Formula; Space group; System; Method; Remark; Result; expt.
YInSe₃; P3m1, trigonal; neutral missing In atom, calculated in a cell of 35 atoms; M05-2X; doubtful; "calculated maximum gap around the Fermi energy 2.405 eV; total spin magnetic moment of the cell 1 Bohr magnetons; largest on-site spin moment 0.092 Bohr magnetons"; -
full-Heusler Co₂FeAl; -; -; TM; -; "electronic DOS in a window of about ±0.4 eV centered on the Fermi energy 0.296 states/eV per atom; spin polarisation in the vicinity of the Fermi level 43.89 %; largest on-site spin moment 2.747 Bohr magnetons"; CoFe0.5Al0.5 (Pm-3m): ordered moment 2.68 μB (film, 10 nm, for Fe, 300 K, XMCD sum rules)
MnB; Cmcm, orthorhombic; -; r2SCAN meta-GGA; -; enthalpy of formation -0.47 eV atom⁻¹; MnB (orthorhombic, Pnma): formation enthalpy -75.3 kJ/mol (298.15 K)
La₂Ir₄CuP₃; P4̄m2, tetragonal; Lu-for-La substitution, 1 in every 6 substituted; MACE-MPA-0 (machine-learned potential); -; substitutional energy 0.35 eV; -
BaPdO3; P63mc; (11-20) surface, 5.7 Å film; GGA-PBEsol; -; electron affinity χ 3.29 eV; -
HgAl₂SeTe₃; P1, triclinic; neutral Se on the Te site (site 1 of 3), 35-site supercell, all Δμ = 0 relative to the elemental phases; r2SCAN meta-GGA; -; defect formation enthalpy ΔHf -0.53 eV; -
MgLaNi₂As₂; P3̄m1, trigonal; (101̄0) surface plane, thickness t = 10.7 Å; GGA-PBEsol; -; electronic DOS in a window of about ±0.2 eV centered on the Fermi energy 0.565 states/eV per atom; -
Ra₂TeH₂; I4/mmm, tetragonal; (101) surface plane, thickness t = 8.5 Å; HSE06 hybrid DFT; -; surface energy per unit area 0.42 J m⁻²; -
Tl₂Cu₂GeTe₄; Fmm2, orthorhombic; -; HISS; doubtful; mh* (harmonic average over directions) 0.363 m_e; -
Zn₂Cr₃O₈; C2/m, monoclinic; (100) surface plane, thickness t = 4.7 Å; HSE06 hybrid DFT; doubtful: it includes the strain energy of another functional's geometry; surface energy per unit area 0.58 J m⁻²; -
AuTaS₃; Cmcm, orthorhombic; -; MACE-MPA-0 (machine-learned potential); -; enthalpy of formation -0.53 eV atom⁻¹; -
Pb2SeTe; I41/amd; (110) surface, 8.9 Å film; GGA-PBEsol; -; ionization potential (IP) 4.75 eV; -
Pb₂CoWO₆; C2/m, monoclinic; vanadium-for-W substitution, 1 in every 4 substituted; HISS; not the ground state; "calculated maximum gap around the Fermi energy 2.079 eV; calculated energy gap between occupied and unoccupied states 0.024 eV; total spin magnetic moment of the cell 13 Bohr magnetons; largest on-site spin moment 3.006 Bohr magnetons"; -
VHfTaO₆; P4₂nm, tetragonal; (100) surface plane, thickness t = 9.5 Å; r2SCAN meta-GGA; -; electron affinity χ 4.91 eV; -
Mg₂CdHgSe₄; P3m1, trigonal; -; MACE-MPA-0 (machine-learned potential); -; enthalpy of formation -0.84 eV atom⁻¹; -
K₂HfH₂F₄; Amm2, orthorhombic; -; SevenNet-l3i5 (machine-learned potential); -; B0 44 GPa; -
Y₄Ge₂N; I4/mmm, tetragonal; -; GGA-PBEsol; -; electronic DOS in a window of about ±0.4 eV centered on the Fermi energy 0.603 states/eV per atom; -
Fe₂RhAu; -; (100)-oriented slab, thickness ≈ 8 Å, indexed as {110} in the underlying tetragonal cell, Ni substituted for the outermost Au; PBEsol+DMFT; -; calculated band gap 0.00 eV; -
MoW₂Mn₆Si₃; C2/m, monoclinic; -; GGA-PBEsol; -; B0 287 GPa; -
MnNi₃; P6₃/mmc, hexagonal; Cd-for-Mn substitution, 1 in every 6 substituted; HSE06 hybrid DFT; doubtful: the cells may be in different spin or electronic states, so their differences needn't come from the stated change; "electronic DOS in a window of about ±0.4 eV centered on the Fermi energy 0.304 states/eV per atom; spin polarisation in the vicinity of the Fermi level -33.60 %; total spin magnetic moment of the cell 34.57 Bohr magnetons; largest on-site spin moment 4.039 Bohr magnetons"; -
NiBiSe; P2₁3, cubic; -; r2SCAN meta-GGA; -; V/N 20.0 Å3/atom; -
karrooite (MgTi2O5); Cmcm; W substituting for Mg, 1 in 6; GGA-PBEsol; -; substitutional energy 4.85 eV; -
rhombohedral As₂Te₃; -; 2D slab, 2 monolayers; MS2; -; electron affinity χ 4.33 eV; -
TiNi₅; Cmmm, orthorhombic; (010) surface plane, thickness t = 21.1 Å; GGA-PBEsol; -; electronic DOS in a window of about ±0.2 eV centered on the Fermi energy 1.075 states/eV per atom; -